Simulation summary

tetragonal Mn2RuAuSb2 (manganese ruthenium gold antimonide) (space group #115) by r2SCAN meta-GGA -> average volume per atom 20.2 Å^3/atom
trigonal InScB2N4 (space group #156) by DFT-LDA -> harmonic mean of the directional hole effective masses 0.665 m0
trigonal CdHg5SSe5 (space group #156) by PET-MAD-S 1.6 (machine-learned potential) -> Voigt–Reuss–Hill shear modulus 14.54 GPa, modulus of elasticity (Hill average) 39.66 GPa, second-order elastic constant C11 68.23 GPa, second-order elastic constant C12 41.10 GPa, second-order elastic constant C13 34.19 GPa, second-order elastic constant C33 80.50 GPa
tetragonal Au8Ag intermetallic (space group #139) by PET-OMAD-S (machine-learned potential) -> lowest zone-centre optic mode frequency (negative when imaginary) 68.98 cm⁻¹
rhombohedral Mg2Cd2S3Se (space group #160) by PET-OMAD-S (machine-learned potential) -> formation energy from the elements -0.98 eV per atom
trigonal NbMoSnC (niobium molybdenum tin carbide) (space group #164) by PET-OMAD-S (machine-learned potential) -> second-order elastic constant C44 85.33 GPa, VRH Poisson's ratio 0.324, longitudinal acoustic velocity (polycrystalline average) 5.371 km s⁻¹, transverse sound velocity vt of the polycrystalline aggregate 2.739 km s⁻¹, elastic Debye temperature θD 370.4 K
cubic Pb2HfTiO6 (lead hafnium titanium oxide) (space group #225) by WC -> theoretical minimum direct band gap 2.462 eV
hexagonal BaCu2Ge (barium copper germanide) (space group #194) by r2SCAN meta-GGA -> ρ 6.352 g/cc, average nearest-neighbor distance 2.646 Å, unit-cell parameter a 4.257 Å, c 11.23 Å, mean distance d_avg of the 6 nearest atoms from the Cu site 2.514 Å
CeReIn5 (space group P4/mmm) by r2SCAN+SOC -> theoretical band gap 0.00 eV
monoclinic InNbO4, +0.5% uniaxial deformation along [010] by PET-OMat-S (machine-learned potential) -> elastic strain energy 0.148 meV atom⁻¹, σ_uniaxial (tensile > 0) 0.727 GPa
orthorhombic Sr2Ca2SiGe (space group #74) by r2SCAN meta-GGA -> theoretical minimum direct band gap 0.764 eV
monoclinic AuAl intermetallic (space group #11), ε = +1.5% along [001], all other strain components zero by PET-OMAD-S (machine-learned potential) (remark: doubtful: it relaxed to a cell whose proportions differ from the given one's by over 8%) -> elastic strain energy 1.767 meV atom⁻¹, σ_uniaxial (tensile > 0) 2.176 GPa
triclinic C12H10Cl2HgN2O4 (space group #2) by r2SCAN+D3(BJ) -> average volume per atom 11.0 Å^3/atom; vs experimental value: volume 11.63 Å³/atom (298 K, diffraction)
MgSc4InC2 (space group P-6m2) by r2SCAN meta-GGA -> average volume per atom 19.1 Å^3/atom
rhombohedral RaSrSTe (space group #160) by HSE06 hybrid DFT -> average volume per atom 36.6 Å^3/atom
SrBaSb (space group I4/mmm) by r2SCAN meta-GGA -> ρ 4.826 g/cc, average nearest-neighbor distance 3.417 Å, unit-cell parameter a 5.079 Å, c 18.50 Å, mean distance d_avg of the 12 nearest atoms from the Ba site 3.802 Å
trigonal Cd2Be4Se3Te3 (space group #156), biaxially strained by +0.8% in the (0001) plane by r2SCAN meta-GGA -> average volume per atom 24.0 Å^3/atom
monoclinic TiSnS2Se2 (space group #12), biaxially strained by +0.8% in the (100) plane by rVV10 -> theoretical band gap 0.00 eV
orthorhombic TiNi2 intermetallic (space group #71) by BEEF-vdW -> average DOS within approximately ±0.2 eV of the Fermi level 0.727 states/eV per atom, Fermi velocity averaged over the Fermi surface 2.941 10⁵ m/s
tetragonal GdCoIn5 intermetallic (space group #123) by r2SCAN meta-GGA -> average DOS within approximately ±0.2 eV of the Fermi level 0.342 states/eV per atom, spin polarisation near the Fermi level -7.34 %, maximum site-projected spin moment 6.844 Bohr magnetons
trigonal LiHf2Cl6 (lithium hafnium chloride) (space group #162), at 1 GPa by GGA-PBEsol -> average volume per atom 20.5 Å^3/atom
cubic Co4Mn3Fe intermetallic (space group #229) by GGA-PBEsol -> net magnetic moment μ 2.11 μB per atom
hexagonal Mn2RhN (manganese rhodium nitride) (space group #187) by HSE06 hybrid DFT (remark: doubtful: it includes the strain energy of another functional's geometry) -> formation energy from the elements 0.81 eV per atom
Pb3S4 (space group Pbam) by GGA-PBEsol -> average volume per atom 25.3 Å^3/atom